According to LDA, Pb3ZnS2Te2 (P3m1) (remark: doubtful) has a hole mass (harmonic mean over directions) of 0.570 m_e.
According to r²SCAN, SnV2O6 (C2/c) has a volume of 11.3 Å³ per atom.
According to HSE, Mg2Fe3Ga (R-3m) has a density of states within about 0.2 eV of the Fermi level of 0.373 states/eV per atom, a spin polarisation near the Fermi level of -20.53 % and a largest spin moment on one atom of 2.984 μB.
According to r²SCAN, VTi5C6 (C2/m) has a mean distance from the Ti site to its 6 nearest neighbours of 2.156 Å.
According to r²SCAN, Sr2CoNbO6 (Fm-3m) (remark: doubtful) has a mean electron effective mass of 0.50 electron masses.
At the MACE-MPA-0 (machine-learned potential) level, Ta2Rh2In (I4/mmm) shows a bulk modulus of 131 GPa.
At the HSE level, BaSnO3 (R-3m) shows a volume of 15.4 Å³ per atom. Experiment gives BaSnO3 (Pm-3m) a volume of 13.87 Å³/atom (diffraction).
According to GGA-PBEsol, Mn3P (Cmcm) (-0.8% uniaxial strain along [010]) has a net magnetic moment of 0.34 μB per atom.
At the LDA level, TaW3S5Te3 (P3m1) shows a density of states within about 0.4 eV of the Fermi level of 0.220 states/eV per atom.
According to GGA-PBEsol, Lu3O (P6322) has a formation energy of -1.42 eV per atom.
At the GGA-PBEsol level, CaPt2ZnSn (P4/nmm) shows a bulk modulus of 106 GPa.
At the MACE-MPA-0 (machine-learned potential) level, LiNi5 (P-62m) shows an elastic constant C44 of 51.35 GPa, a Poisson's ratio (Hill average) of 0.306, a longitudinal speed of sound in a polycrystal of 5.498 km/s, a transverse speed of sound in a polycrystal of 2.909 km/s and an elastic Debye temperature of 435.7 K.
According to PET-MAD-S 1.6 (machine-learned potential), LuAgTeSe (P2/m) has a lowest optical phonon at the zone centre (negative if imaginary) of -30.19 cm⁻¹.
According to LDA, KTaO3 (Pm-3m) has a computed smallest direct gap of 2.732 eV. Measurements on KTaO3 (Pm-3m) find a smallest direct gap of 4.35 eV (single crystal, spectroscopic ellipsometry).
According to LDA, Ni5Ag4 (I4/mmm) has a density of states within about 0.2 eV of the Fermi level of 1.406 states/eV per atom, a spin polarisation near the Fermi level of -64.12 % and a largest spin moment on one atom of 0.401 μB.
At the GGA-PBEsol level, CrAs2 (Pnnm) (+−+− spin arrangement) shows a mean distance to the nearest neighbour of 2.444 Å.
At the WC level, Ti2CoMg (F-43m) shows a net magnetic moment of 0.31 μB per atom.
According to PET-OMat-S (machine-learned potential), Hf6CoS2 (P-62m) has a formation energy of -0.64 eV per atom.
According to r²SCAN, Ta4Ru5 (I4/mmm) has a density of 14.56 g/cm³, a mean distance to the nearest neighbour of 2.659 Å, a lattice constant a of 8.400 Å, a lattice constant c of 3.972 Å and a mean distance from the Ru site to its 12 nearest neighbours of 2.765 Å.
At the MACE-MPA-0 (machine-learned potential) level, Al4Ti3O12 (R-3) (remark: without LO-TO splitting) shows a highest zone-center phonon frequency of 771 cm⁻¹.
According to PET-OMAD-S (machine-learned potential), Be2SSe (I-42d) (biaxially strained by -3% in the (100) plane, cell otherwise fixed) has an energy relative to the unstrained cell of 17.89 meV/atom and a mean in-plane stress, positive in tension of -6.598 GPa.
At the GGA-PBEsol level, Li4Au3Sb (I4/mmm) shows a density of 9.844 g/cm³, a mean distance to the nearest neighbour of 2.701 Å, a lattice constant a of 4.174 Å, a lattice constant c of 14.34 Å and a mean distance from the Li site to its 14 nearest neighbours of 2.928 Å.
At the optB88-vdW level, C2H8IN (C2/m) (at 4.5 GPa) shows a computed smallest direct gap of 4.715 eV.
According to SevenNet-0 (machine-learned potential), Hf3Au5 (P4/mmm) has a lowest optical phonon at the zone centre (negative if imaginary) of 24.41 cm⁻¹.
According to LDA, AgTaO3 (Pm-3m) has a mean electron effective mass of 0.33 electron masses.
According to HSE12s, Rh7Li (Fm-3m) has a lowest optical phonon at the zone centre (negative if imaginary) of 130.1 cm⁻¹.
According to OFR2, MgIrRuNiC (Pmmm) has a volume of 12.4 Å³ per atom.
According to GGA-PBEsol, TiNi4Zn2Ge (Immm) has a formation energy of -0.35 eV per atom.
According to r²SCAN, IrSn2 (Fm-3m) has a lattice constant a of 6.366 Å, a density of 11.06 g/cm³ and a mean distance to the nearest neighbour of 2.756 Å. Experiment gives it a = 6.34 Å (fluorite, 298 K).
According to rev-vdW-DF2, C2N2Te2 (P212121) has a mean electron effective mass of 1.68 electron masses.
At the LDA level, alpha′-Ag3In (+3.6% axial strain in the [111] direction) shows a density of states within about 0.2 eV of the Fermi level of 0.306 states/eV per atom, a mean Fermi velocity of 12.05 10⁵ m/s, an energy relative to the unstrained cell of 9.873 meV/atom and a uniaxial stress, positive in tension of 4.675 GPa.
According to AM05, In2NP (P3m1) (P3m1 order with 50% unlike pairs) (remark: doubtful: it includes the strain energy of another functional's geometry) has an energy relative to the P3m1 order with 25% unlike pairs of 15.99 meV/atom.